Computed values

In3AlPAs3 (space group P3m1) by PBEsol0 => calculated bandgap energy 1.51 eV
LiYF2I2 (space group R3m) by PBE+D3(BJ) => calculated density 4.271 g/cm³, mean distance to the closest neighbouring atom 2.460 angstrom, unit-cell parameter a 4.125 angstrom, mean distance between the lithium site and the 6 closest atoms 2.830 angstrom
Ru3Nb2N5 (space group R-3m) by PET-OMat-S (machine-learned potential) => heat of formation 0.04 eV per atom
tetragonal BaTiO3 (space group P4mm), at 7.5 GPa by DFT (PBE) => volume change -6.175 %
orthorhombic BN (space group Fmm2), biaxial ε∥ = -1.5%, (010) plane by GFN1-xTB (tight binding) => calculated smallest valence-to-conduction band gap at the same k-point 3.971 eV; vs lab value: BN (hexagonal (h-BN), P63/mmc): smallest direct gap = 6.45 eV (film, doped, 300 K, photocurrent excitation spectroscopy)
Ga6P5As (space group C222) by GFN1-xTB (tight binding) => incompressibility 67 GPa
BaHfS3 (space group I4/mcm) by DFT (PBEsol) (remark: without LO-TO splitting) => top zone-centre optical mode 441 cm^-1
rhombohedral NaInO2 (space group R-3m), [11-20] axis strained by +2%, remaining dimensions unchanged by revPBE+D3(BJ) => electron effective mass 0.29 m_e
hexagonal ordered CoNiGe0.5Si0.5 (space group P-6m2) by DFT (PBE) => magnetic moment 0.12 μ_B/atom
rhombohedral LiMnOS (space group R3m), under 8 GPa pressure by DFT (PBE) => DOS within ~0.2 eV of EF 0.494 states/eV per atom, average Fermi velocity 2.417 10⁵ m/s, spin polarization near the Fermi level -19.27 %, largest local spin magnetic moment μ_spin 2.293 μ_B
monoclinic NaFeO2 (space group C2/m), biaxial ε∥ = -0.75%, (001) plane by PET-OMat-S (machine-learned potential) => volume 10.9 A^3/atom; vs lab value: unstrained NaFeO2 (Pna21): volume = 13.60 Å³/atom (diffraction)
tetragonal ordered SnSe0.2Te0.8 (space group I4/mmm) by DFT (PBE) (remark: doubtful: it includes the strain energy of another functional's geometry) => heat of formation -0.29 eV per atom